{"compound": "InBN2", "space_group": "P-6m2", "method": "rev-vdW-DF2", "remark": "without LO-TO splitting", "highest Γ-point phonon frequency [cm-1]": 883}
{"compound": "SiGe", "space_group": "R-3m", "system": "(10-10) in-plane biaxial strain of +2%", "method": "PBE", "remark": "without LO-TO splitting", "highest Γ-point phonon frequency [cm-1]": 460, "lab value": "Si0.5Ge0.5 (diamond-type random alloy, Fd-3m): highest zone-centre phonon 490 cm⁻¹ (film, 300 K, Raman scattering)"}
{"compound": "WMo2", "space_group": "P-3m1", "system": "(0001) in-plane biaxial strain of +1.2%", "method": "r²SCAN", "remark": "without LO-TO splitting", "highest Γ-point phonon frequency [cm-1]": 232}
{"compound": "SiSn", "space_group": "Pmma", "system": "-1% axial strain in the [010] direction", "method": "GFN1-xTB (tight binding)", "remark": "without LO-TO splitting", "highest Γ-point phonon frequency [cm-1]": 461}
{"compound": "Au3Zn", "space_group": "Pm-3m", "method": "PBEsol", "remark": "without LO-TO splitting", "highest Γ-point phonon frequency [cm-1]": 153}
{"compound": "h-boron nitride", "system": "-1% axial strain in the [1-100] direction", "method": "vdW-DF-cx", "remark": "without LO-TO splitting", "highest Γ-point phonon frequency [cm-1]": 1416, "lab value": "unstrained BN (hexagonal, AA' stacking, P63/mmc): highest zone-centre phonon 1366 cm⁻¹ (Raman spectroscopy)"}
{"compound": "ZnIn2SnO6", "space_group": "R-3", "method": "SevenNet-l3i5 (machine-learned potential)", "remark": "without LO-TO splitting", "highest Γ-point phonon frequency [cm-1]": 612}
{"compound": "zinc blende ZnS", "space_group": "F-43m", "method": "PET-MAD-S 1.6 (machine-learned potential)", "remark": "without LO-TO splitting", "highest Γ-point phonon frequency [cm-1]": 277, "lab value": "highest zone-centre phonon 277 cm⁻¹ (Raman scattering at room temperature)"}
{"compound": "LaScO3", "space_group": "I4/mcm", "method": "SevenNet-0+D3(BJ) (machine-learned potential)", "remark": "without LO-TO splitting", "highest Γ-point phonon frequency [cm-1]": 722}
{"compound": "BiPb2TaO6", "space_group": "Pmm2", "method": "SevenNet-l3i5 (machine-learned potential)", "remark": "without LO-TO splitting", "highest Γ-point phonon frequency [cm-1]": 801}
{"compound": "zinc blende indium monoarsenide", "space_group": "F-43m", "system": "(001) in-plane biaxial strain of -0.8%", "method": "GFN1-xTB (tight binding)", "remark": "without LO-TO splitting", "highest Γ-point phonon frequency [cm-1]": 231, "lab value": "unstrained InAs (zinc blende, F-43m): highest zone-centre phonon 218.7 cm⁻¹ (300 K, micro-Raman backscattering)"}
{"compound": "PbHgSe2", "space_group": "P3m1", "method": "PET-MAD-S 1.6+D3(BJ) (machine-learned potential)", "remark": "without LO-TO splitting", "highest Γ-point phonon frequency [cm-1]": 172}